Computed values

PET-OMat-S (machine-learned potential) run on PbSnSi₄Ge₆ (Pm), -3% biaxial strain parallel to (010) finished: mean atomic volume = 23.7 Å³/atom
PBEsol run on HfSiC₂ (R3m) finished: mean atomic volume = 13.0 Å³/atom
PET-OMAD-S (machine-learned potential) run on Mg₃N₂O₈ (P2₁/c), [001] axis strained uniaxially by -2% finished: mean atomic volume = 10.4 Å³/atom
r2SCAN+rVV10 run on CdCl2-type CoCl2 (R-3m) finished: mean atomic volume = 20.5 Å³/atom; vs measured: volume 21.09 Å³/atom (diffraction)